First-principles data

compound & space group & system & method & remark & result & expt. \\
\hline
Zr$_{6}$FeSe$_{2}$ & #189 & - & SCAN+rVV10 & - & electronic density of states near the Fermi level (within about 0.4 eV) 0.740 states/eV per atom & - \\
Ta$_{8}$MnFeP$_{2}$ & #83 & SL with (m, n) = (2, 2) & PBEsol & - & volume per atom 15.5 Å^3/atom & - \\
TiRh$_{4}$Cd$_{2}$Al & #123 & - & MS-B86bl & - & electronic density of states near the Fermi level (within about 0.4 eV) 0.279 states/eV per atom & - \\
MnFeAl$_{4}$ & #123 & - & BEEF-vdW & - & calculated energy band gap 0.00 eV & - \\
ZnSiAsP & #81 & SL with (m, n) = (2, 2) & HLE17 & - & calculated energy band gap 2.12 eV & - \\
LiCaCl3 & R3c & - & MACE-MPA-0 (machine-learned potential) & - & formation enthalpy -2.27 eV atom⁻¹ & - \\
Hf$_{2}$Ti$_{2}$Te$_{3}$Se$_{3}$ & #6 & SL with (m, n) = (1, 1) & r2SCAN & doubtful: it includes the strain energy of another functional's geometry & formation enthalpy -1.09 eV atom⁻¹ & - \\
RbHSO$_{3}$ & #2 & - & MACE-MPA-0+D3(BJ) (machine-learned potential) & - & Debye temperature Θ$_{D}$ from the average sound velocity 271.1 K & - \\
Y2SnGe & C2/m & 4 + 4 superlattice & r2SCAN & - & mean separation ⟨d⟩ between tin and its 9 closest neighbors 3.128 Å; mean separation ⟨d⟩ between germanium and its 9 closest neighbors 3.015 Å & - \\
MoSi2-type Au$_{2}$Al & - & - & WC & - & electronic density of states near the Fermi level (within about 0.4 eV) 0.238 states/eV per atom & - \\
AgAuAl$_{2}$ & #6 & SL with (m, n) = (1, 1) & r2SCAN-L & doubtful: it includes the strain energy of another functional's geometry & formation enthalpy -0.15 eV atom⁻¹ & - \\
YLuH$_{2}$ClI$_{3}$ & #156 & SL with (m, n) = (1, 1) & rVV10 & - & elastic constant C$_{33}$ 36.71 GPa; elastic constant C$_{44}$ 7.34 GPa; highest zone-center phonon frequency of the computed cell 1012 cm⁻¹; Hill-averaged Poisson ratio 0.266 & - \\
MnFeCoGa & #119 & SL with (m, n) = (3, 3) & r2SCAN & - & R(589 nm) 50.50 %; refractive index n (λ = 589 nm) 3.043; optical extinction coefficient at a wavelength of 589 nm 2.871; refractive index n (λ = 193 nm) 1.620; optical extinction coefficient at a wavelength of 193 nm 1.823 & - \\
YSeS & Pmmn & 2 + 2 superlattice & MACE-MPA-0 (machine-learned potential) & - & volume per atom 24.0 Å^3/atom & - \\
LaYAu2O4 & P-6m2 & 2 + 2 superlattice & r2SCAN & - & formation enthalpy -2.43 eV atom⁻¹ & - \\
TlAgSe & P4/nmm & - & PBEsol & - & formation enthalpy -0.20 eV atom⁻¹ & TlAgSe (phase not stated): formation enthalpy -0.257 eV/atom (298 K, EMF) \\
TaVMo$_{2}$Mn$_{2}$Ge$_{2}$ & #115 & SL with (m, n) = (2, 2) & PBEsol & - & formation enthalpy -0.08 eV atom⁻¹ & - \\
Pt$_{10}$SnPb & #51 & SL with (m, n) = (2, 2) & HSE06 & - & calculated energy band gap 0.00 eV & - \\
Ca$_{4}$AgAuO$_{6}$ & #12 & SL with (m, n) = (2, 2) & PBEsol & - & electronic density of states near the Fermi level (within about 0.4 eV) 0.131 states/eV per atom & - \\
Al2SbAs & Cmmm & 3 + 3 superlattice & HSE06 & - & median photon energy hν for optical transitions 4.734 eV & - \\
LiYbAg$_{2}$Sb$_{2}$ & #164 & - & MS0 & - & electronic density of states near the Fermi level (within about 0.4 eV) 0.137 states/eV per atom & - \\
TaNi$_{2}$Pd & #59 & - & r2SCAN & - & electronic density of states near the Fermi level (within about 0.4 eV) 0.566 states/eV per atom & - \\
rock-salt InAs & Fm-3m & - & MACE-MPA-0 (machine-learned potential) & - & volume per atom 23.4 Å^3/atom & InAs (F-43m): volume 27.79 Å³/atom (diffraction) \\
SnGeSeTe & #160 & - & r2SCAN & - & formation enthalpy -0.22 eV atom⁻¹ & - \\
VAgAu & #12 & SL with (m, n) = (2, 2) & PET-OMAD-S (machine-learned potential) & - & Voigt–Reuss–Hill shear modulus 54.80 GPa; VRH Young's modulus 144.3 GPa; Hill-averaged Poisson ratio 0.317; polycrystalline longitudinal elastic wave velocity v$_{l}$ 4.023 km s⁻¹; S-wave velocity of the polycrystalline material 2.085 km s⁻¹; Debye temperature Θ$_{D}$ from the average sound velocity 277.9 K & - \\
Nb2Cr3Co & R-3m & - & PBEsol & - & formation enthalpy -0.06 eV atom⁻¹ & - \\
Sc$_{4}$Os$_{3}$Ru$_{3}$Co$_{2}$ & #166 & SL with (m, n) = (2, 2) & PBEsol+DMFT & - & long-time d-shell moment in the paramagnet (maximum over sites) 0.413 Bohr magnetons; maximum instantaneous local moment of a d shell 1.535 Bohr magnetons; quasiparticle mass enhancement 1.295 & - \\
Hf$_{2}$Ti$_{2}$In$_{2}$AlGa & #25 & SL with (m, n) = (1, 1) & r2SCAN+SOC & - & volume per atom 18.6 Å^3/atom & - \\
Nb$_{4}$Te$_{4}$SeS & #10 & SL with (m, n) = (2, 2) & PBEsol & - & electronic density of states near the Fermi level (within about 0.4 eV) 0.400 states/eV per atom & - \\
BGe$_{2}$As & #122 & - & r2SCAN & - & calculated energy band gap 0.30 eV & - \\
KO & #64 & - & rSCAN & - & calculated energy band gap 2.92 eV & - \\
PbSi5 & P21/m & - & PET-OMat-S (machine-learned potential) & - & volume per atom 23.2 Å^3/atom & - \\